- Cs$_{2}$TiCl$_{6}$ (space group Fm-3m, #225): HSE06 calculated lowest direct bandgap 3.605 eV
- GaN (space group P6$_{3}$/mmc, #194): RPBE wavenumber of the lowest-lying optical phonon at the Brillouin zone centre (negative if imaginary) -52.59 cm-1
- stishovite (SiO$_{2}$), -3.6% [110] uniaxial strain: GW (G0W0@LDA) calculated band gap E$_{g}$ 8.30 eV; vs measured: unstrained SiO2 (P42/mnm): optical gap 8.75 eV (single crystal, 290 K, optical absorption threshold)
- Ru$_{4}$N (space group Pm-3m, #221), constrained to the Fe$_{4}$N lattice: r2SCAN+rVV10 DOS near E$_{F}$ (about ±0.2 eV) 0.694 states/eV per atom
- BaCd$_{2}$Sb$_{2}$ (space group P-3m1, #164): PBE lattice parameter a 4.872 Å, length of lattice vector c 8.156 Å, crystallographic density D$_{x}$ 6.000 g/cm³, average nearest-neighbor distance 3.057 Å; vs measured: a = 4.77, c = 8.08 Å (single crystal, single-crystal X-ray diffraction)
- Pb2SO5 (space group C2/m), +2% biaxial strain in the (001) plane: PET-OMAD-S (machine-learned potential) strain energy 3.331 meV per atom, mean biaxial stress (tension positive) 1.623 GPa
- Cs$_{2}$AgSbI$_{6}$ (space group P4/mmm, #123), under biaxial strain of +3.6% in the (100) plane: SevenNet-l3i5 (machine-learned potential) strain energy 11.01 meV per atom, mean biaxial stress (tension positive) 0.984 GPa
- Cs2TiF6 (space group P-3m1), -2.4% uniaxial strain along [1-100]: r2SCAN strain averaged over the two transverse directions 0.905 %